Calculated properties

At the PBEsol+D3 level, AlAsBiIn in Pmm2 ((100)-plane biaxial strain: -3%) shows an energy relative to the unstrained cell of 16.18 meV/atom and a mean in-plane stress, positive in tension of -2.896 GPa.
At the PBEsol level, Ni3Cu3Sn2 in Pmm2 shows a volume of 13.2 Å³ per atom.
At the r2SCAN+D3(BJ)-ATM level, AsHLi₄ in I4₁/a (uniaxial strain ∥ [001]: -2.25%, transverse dimensions constant) shows an energy relative to the unstrained cell of 1.859 meV/atom and a uniaxial stress, positive in tension of -1.821 GPa.
According to PBE, ordered PbZr₀.₅Ti₀.₅O₃ in P4mm ((100)-plane biaxial strain: -1.2%) has a calculated smallest direct gap of 2.359 eV.
Experiment gives AlAs (F-43m) a volume of 22.67 Å³/atom (diffraction). At the r2SCAN level, WZ AlAs shows a volume of 23.0 Å³ per atom.
At the LDA level, ordered Sn₀.₁₂₅Si₀.₈₇₅C in Cm (+3% [001]/[010] shear strain) shows a mean electron mass of 0.34 electron masses.
According to PBE, Hf5C2N3 in R-3m (+1.2% biaxial strain in the (0001) plane) has a lattice constant a of 3.282 Å, a lattice constant c of 39.35 Å, a density of 13.00 g/cm³, a mean distance to the nearest neighbour of 2.289 Å, a shortest distance from Hf to its first shell of neighbours of 2.274 Å and a longest distance from Hf to its first shell of neighbours of 2.341 Å.
At the LDA level, ordered Mo₀.₅W₀.₅S₀.₅Se₁.₅ in P3m1 shows a calculated band gap of 0.68 eV.
When ZnF2 (rutile, P42/mnm) is measured, the highest zone-centre phonon is 522 cm⁻¹ (single crystal, B2g, Raman). At the PBEsol level, the zinc fluoride ZnF₂ in P3₁21 (remark: without LO-TO splitting) shows a top optical phonon of 529 cm⁻¹.
At the PBEsol level, intermetallic V₂Nb in P-3m1 (same cell size and shape as Ti₂Nb) shows a net moment of 0.05 μB per atom.
At the GW (G0W0 from PBE) level, the calcium magnesium germanide CaMgGe in F-43m shows a calculated smallest direct gap of 1.628 eV.
At the optB86b-vdW level, Br₂Cd₃Cl₂F₂ in Fmmm (-1% [010] uniaxial strain) shows a calculated smallest direct gap of 2.247 eV.